Q: What does DFT (r2SCAN) give for Rb2Ni3S4 (space group Fmmm) (at 600 K)?
A: The lattice thermal conductivity is 1.5 W/(m K), the isotopically pure lattice thermal conductivity is 1.5 W/(m K), the lattice thermal conductivity in 100 nm grains is 1.3 W/(m K), the lattice thermal diffusivity is 0.81 mm²/s, the isochoric heat capacity is 1.81 MJ/(m³ K) and the heat capacity weighted anharmonic linewidth percent of frequency is 3.2.

Task: estimate the DFT (r2SCAN) result for cubic ScF3 (scandium fluoride) (space group Pm-3m).
Answer: highest mode slope 15.2 cm-1/GPa, highest mode Gruneisen parameter 3.20, least Gruneisen parameter of modes from 50 cm-1 -2.8 and bulk modulus 99 GPa
Experiment gives it a bulk modulus of 60 GPa (powder, high-pressure diffraction in silicone oil).

Task: estimate the DFT (r2SCAN) result for monoclinic OsSbSe (space group P21/c) (calculated at 300 K).
Answer: median free path (heat carriers) 85 nm, median speed (heat carriers) 2.7 km/s and median lifetime (heat carriers) 31 ps

Task: estimate the r2SCAN with spin–orbit coupling result for hole transport in monoclinic Zr2TiPd4As4 (space group Pm) (remark: The undoped crystal's own electrons and holes change the coefficient by 10 μV/K or more up to 10²⁰ per cm³ at 300 K, up to 10²¹ at 600 K and up to 10²¹ at 900 K, and the second set's often at heavier doping and lower temperature too. Those values, of which some even have their sign reversed, hang on the overlap, and on giving electrons and holes the same relaxation time. r2SCAN can close a real gap. HSE06 gives these bands no gap).
Answer: Seebeck coefficient at 900 K (doping 1e+18 per cm³) 6 μV/K, Seebeck coefficient at 900 K (doping 1e+19 per cm³) 6 μV/K, Seebeck coefficient at 900 K (doping 1e+20 per cm³) 9 μV/K and Seebeck coefficient at 900 K (doping 1e+21 per cm³) 31 μV/K

Task: estimate the DFT (r2SCAN) result for CuPtPS2 (space group Cmc21).
Answer: rms displacement along one axis at 0 K (Cu) 0.048 Å, rms displacement along one axis at 0 K (Pt) 0.027 Å, rms displacement along one axis at 0 K (P) 0.041 Å and rms displacement along one axis at 0 K (S) 0.045 Å

Task: estimate the r2SCAN with spin–orbit coupling result for hole transport in monoclinic AgMg2InSe4 (space group Cm) (remark: The undoped crystal's own electrons and holes change the coefficient by 10 μV/K or more up to 10¹⁸ per cm³ at 600 K and up to 10¹⁹ at 900 K, and the second set's often at heavier doping and lower temperature too. Those values, of which some even have their sign reversed, hang on the gap, and on giving electrons and holes the same relaxation time. r2SCAN usually makes a gap too narrow. HSE06 gives these bands a gap of 1.15 eV).
Answer: Seebeck coefficient at 300 K (doping 1e+18 per cm³) 586 μV/K, Seebeck coefficient at 300 K (doping 1e+19 per cm³) 388 μV/K, Seebeck coefficient at 300 K (doping 1e+20 per cm³) 192 μV/K and Seebeck coefficient at 300 K (doping 1e+21 per cm³) 41 μV/K

Q: What does r2SCAN with spin–orbit coupling give for electron carriers in tetragonal BiGaO2S (space group P4mm)?
A: The Seebeck coefficient at 600 K (doping 1e+18 per cm³) is -445 μV/K, the Seebeck coefficient at 600 K (doping 1e+19 per cm³) is -252 μV/K and the Seebeck coefficient at 600 K (doping 1e+20 per cm³) is -94 μV/K.

Task: estimate the r2SCAN+rVV10 result for rhombohedral HgAsP (space group R3m) (remark: without LO-TO splitting).
Answer: highest zone-center phonon frequency 427 cm-1

Task: estimate the r2SCAN+U result for rhombohedral ZnMnTi2O6 (space group R3) (calculated at 300 K).
Answer: frequency below which heat is carried (50%) 70 cm-1 and frequency below which heat is carried (90%) 237 cm-1

Task: estimate the r2SCAN+U result for cubic ZrVF6 (space group Fm-3m) (remark: without LO-TO splitting).
Answer: highest zone-center phonon frequency 632 cm-1

Q: What does DFT (r2SCAN) give for tetragonal Ba4CaF10 (space group I4/m)?
A: The isochoric specific heat at 298 K is 0.443 J/(g K).

Q: What does HSE06 with spin–orbit coupling give for monoclinic BiInS3 (space group P21/m)?
A: The undoped conductivity over relaxation time (best conducting, 900 K) is 0.0033 ×10¹⁸ per Ω m s, the undoped conductivity over relaxation time (second, 900 K) is 0.0021 ×10¹⁸ per Ω m s and the undoped conductivity over relaxation time (third, 900 K) is 0.00067 ×10¹⁸ per Ω m s.

Q: What does DFT (r2SCAN) give for Ag3Ge5P6 (space group I-43m)?
A: The vibrational free energy (50 K) is 38 meV/atom, the vibrational free energy (100 K) is 34 meV/atom, the vibrational free energy (200 K) is 16 meV/atom, the vibrational free energy (298 K) is -12 meV/atom, the vibrational free energy (600 K) is -138 meV/atom and the vibrational free energy (1000 K) is -365 meV/atom.

Q: What does DFT (r2SCAN) give for rhombohedral Cr4SnSe8 (space group R-3m) (calculated at 300 K)?
A: The median speed (heat carriers along the worst direction) is 1.0 km/s and the median lifetime (heat carriers along the worst direction) is 18 ps.

Task: estimate the DFT (r2SCAN) result for trigonal AgTaF6 (silver hexafluorotantalate) (space group P-31c).
Answer: highest polar longitudinal frequency 660 cm-1

Task: estimate the DFT (r2SCAN) result for Sr3TiO5 (space group I4/mcm).
Answer: energy above hull 64 meV/atom, cohesive energy 5.90 eV/atom and density 4.77 g/cm³

Q: What does r2SCAN+U give for Mg2NiO3 (space group P-3m1) (at 600 K)?
A: The cubic forces at classical thermal displacements percent of harmonic is 21, the four phonon percent of heat carrying phonons scattering is 13 and the tunnelling percent of conductivity is 5.

Task: estimate the r2SCAN+rVV10 result for Ba3SnTeS4 (space group Cmcm).
Answer: volume 31.2 Å³/atom

Task: estimate the r2SCAN+U result for spinel ZnFeCrO4 (space group Imma).
Answer: highest phonon frequency 676 cm-1, mean phonon frequency 375 cm-1, Debye temperature of the mean phonon frequency 719 K, widest phonon gap 0 cm-1, zero point energy 69.7 meV/atom and isochoric specific heat at 298 K 0.553 J/(g K)

Q: What does HSE06 with spin–orbit coupling give for hole transport in tetragonal La2Ag2O2TeSe (space group P4mm)?
A: The Seebeck coefficient at 600 K (doping 1e+18 per cm³) is 549 μV/K, the Seebeck coefficient at 600 K (doping 1e+19 per cm³) is 354 μV/K, the Seebeck coefficient at 600 K (doping 1e+20 per cm³) is 185 μV/K and the Seebeck coefficient at 600 K (doping 1e+21 per cm³) is 94 μV/K.

Q: What does r2SCAN+rVV10 give for monoclinic HfTiS6 (space group Pm)?
A: The vibrational free energy (50 K) is 45 meV/atom, the vibrational free energy (100 K) is 42 meV/atom, the vibrational free energy (200 K) is 29 meV/atom, the vibrational free energy (298 K) is 6 meV/atom, the vibrational free energy (600 K) is -104 meV/atom and the vibrational free energy (1000 K) is -309 meV/atom.

Q: What does DFT (r2SCAN) give for Cu6MgO8 (space group Fm-3m) (remark: without LO-TO splitting)?
A: The highest zone-center phonon frequency is 620 cm-1.

Q: What does DFT (r2SCAN) give for BaBi2Ga2O7 (space group C2) (at 300 K)?
A: The frequency below which heat is carried (50%) is 33 cm-1 and the frequency below which heat is carried (90%) is 125 cm-1.

Q: What does DFT (r2SCAN) give for monoclinic Er2CuB4O10 (space group P21/c) (calculated at 600 K)?
A: The lattice thermal conductivity is 4.3 W/(m K), the isotopically pure lattice thermal conductivity is 4.4 W/(m K), the lattice thermal conductivity in 100 nm grains is 3.4 W/(m K), the lattice thermal diffusivity is 1.1 mm²/s, the isochoric heat capacity is 3.92 MJ/(m³ K) and the heat capacity weighted anharmonic linewidth percent of frequency is 2.6.